Calculated properties

vdW-DF-cx predicts that CCr2Ga (P6_3/mmc, #194) has a C33 of 345 GPa, a C44 of 141 GPa and a C66 of 126 GPa. DFT-LDA predicts that scheelite-type BaMoO4 (I4_1/a, #88) has a C33 of 90.7 GPa, a C44 of 29.4 GPa and a C66 of 40.8 GPa. rVV10 predicts that HgTe (F-43m) has a C33 of 43.3 GPa, a C44 of 16.5 GPa and a C66 of 16.5 GPa. In experiments on it, the C44 is 20.4 GPa (single crystal, 290 K). revTPSS gives orthorhombic perovskite F3MnNa a C33 of 88.0 GPa, a C44 of 19.1 GPa and a C66 of 25.1 GPa. GGA-PBE gives half-Heusler HfCoSb (F-43m) a C33 of 272 GPa, a C44 of 73.1 GPa and a C66 of 73.1 GPa. r2SCAN+D3 gives BCMo2 (Cmcm, #63) a C33 of 603 GPa, a C44 of 184 GPa and a C66 of 189 GPa. r2SCAN+D3 predicts that hexagonal B2Ta has a C33 of 471 GPa, a C44 of 232 GPa and a C66 of 247 GPa. GGA-PBE predicts that AlBO4Pb (Pnma, #62) has a C33 of 126 GPa, a C44 of 75.7 GPa and a C66 of 51.9 GPa. PBE0 gives eta-Ni3Ti a C33 of 384 GPa, a C44 of 94.6 GPa and a C66 of 114 GPa. revPBE+D3 gives bcc Fe (Im-3m) a C33 of 310 GPa, a C44 of 125 GPa and a C66 of 125 GPa. In experiments on it, the C44 is 118 GPa (cubic, single crystal, 298 K, adiabatic). DFT-LDA predicts that orthorhombic CaZrO3 (Pnma) has a C33 of 277 GPa, a C44 of 82.8 GPa and a C66 of 96.8 GPa. r2SCAN+rVV10 gives FeAl (Pm-3m) a C33 of 271 GPa, a C44 of 112 GPa and a C66 of 150 GPa. revTPSS predicts that GaP has a C33 of 129 GPa, a C44 of 65.5 GPa and a C66 of 65.5 GPa. Experiment gives it a C44 of 70.5 GPa (single crystal, 298 K). PBE+D3 gives AgBiBr6Cs2 (Fm-3m, #225) a C33 of 41.8 GPa, a C44 of 7.3 GPa and a C66 of 7.3 GPa. Experiment gives it a C44 of 8.56 GPa (single crystal, inelastic X-ray scattering). GGA-PBE gives BBe4 (P4/nmm, #129) a C33 of 311 GPa, a C44 of 172 GPa and a C66 of 108 GPa. HSE06 hybrid DFT gives Be3Al2Si6O18 (P6/mcc) a C33 of 290 GPa, a C44 of 65.6 GPa and a C66 of 89.6 GPa. When it is measured, the C33 is 277.6 GPa (beryl, single crystal, 298 K), the C44 is 65.3 GPa (beryl, single crystal, 298 K) and the C66 is 97.25 GPa (beryl).